FeB, thin (001)-oriented layer, thickness ≈ 7 Å
functional: DFT (PBEsol)
cell parameter a: 2.839 Å
lattice constant b: 7.397 Å
avg. NN distance r$_{NN}$: 1.932 Å
thickness d from the bottommost to the topmost atom: 5.833 Å

Zr$_3$N$_4$ in I-43d, No. 220
functional: DFT (PBEsol)
VRH shear modulus G: 16.64 GPa
E$_{VRH}$: 47.59 GPa
elastic stiffness c11: 118.0 GPa
elastic stiffness c12: 110.8 GPa
elastic stiffness c44: 39.90 GPa
isotropic Poisson ratio (VRH): 0.430
experiment: Zr3N4 (Pnma): Young's modulus = 171.5 GPa (film, mean of five paired hardness and modulus readings)

gamma-Ni, (111)-oriented surface, 8.0 Å thick layer
functional: DFT (PBE)
electron work function: 5.11 eV
experiment: work function = 5.2 eV ((111) face)

ZrSSe, two-dimensional crystal
functional: hybrid DFT (HSE06)
ionization potential: 6.43 eV

MgSiO$_3$ in R3c, No. 161, (11-20)-oriented surface, 7.3 Å thick layer
functional: DFT (PBEsol)
conduction band minimum below the vacuum level: 3.16 eV

delta-WN in P-6m2, No. 187, (11-20)-oriented surface, 7.2 Å thick layer
functional: DFT (PBE)
average DOS within approximately ±0.2 eV of the Fermi level: 0.644 states/eV per atom

La$_2$GeBr$_2$ in R-3m, No. 166, two-dimensional crystal, 3L
functional: r²SCAN+rVV10
ionization potential: 4.90 eV

ordered In$_{0.75}$Ga$_{0.25}$P in Amm2, No. 38, Cd$_\text{In}$ defect (site 2 of 2), site fraction 1/12
functional: DFT (r2SCAN)
remark: doubtful: it includes the strain energy of another functional's geometry
substitution energy: 1.23 eV

rhombohedral K$_2$Sn$_2$O$_3$ in R-3m, No. 166, Sb$_\text{Sn}$ defect, site fraction 1/8
functional: AM05
remark: doubtful
total spin magnetic moment of the cell: 0.252 μB
maximum site-projected spin moment: 0.088 μB

Hf$_3$SnSe$_2$S$_6$, V$_\text{S}^{×}$ defect (next to 2 Hf and 1 Sn) in a sheet, 36-site supercell
functional: DFT (PBEsol)
conduction band minimum below the vacuum level: 5.30 eV

MnP-type NiSi in Pnma, (110) surface, 8.4 Å film
functional: r²SCAN+rVV10
electron work function: 4.73 eV
experiment: NiSi (Pnma): work function = 4.82 eV

In7GaN8 in P3m1, neutral In vacancy (site 5 of 7), 48-atom cell, from the pure elements
functional: PBE+D3
remark: doubtful: it includes the strain energy of another functional's geometry
ΔE$_f$: 6.27 eV

GeSb$_2$Se$_4$ in R3m, No. 160, two-dimensional crystal, 1-layer-thick film
functional: rev-vdW-DF2
remark: doubtful
ionization potential: 5.05 eV

GeSiN$_2$O in Cm, No. 8, Si$_\text{i}^{×}$ defect, 30-atom host supercell, chemical potentials taken from the elemental phases
functional: PBE+D3(BJ)
remark: doubtful: it includes the strain energy of another functional's geometry
ΔE$_f$: 2.67 eV

Sc$_2$Te$_3$ in R-3m, No. 166, V$_\text{Te}^{×}$ defect (3-fold site), 35-site supercell
functional: DFT-LDA
remark: doubtful
total spin magnetic moment of the cell: 0.071 μB

HfTi$_2$N$_3$ in P-3m1, No. 164
functional: DFT (r2SCAN)
remark: doubtful: it includes the strain energy of another functional's geometry
E$_f$: -1.96 eV/atom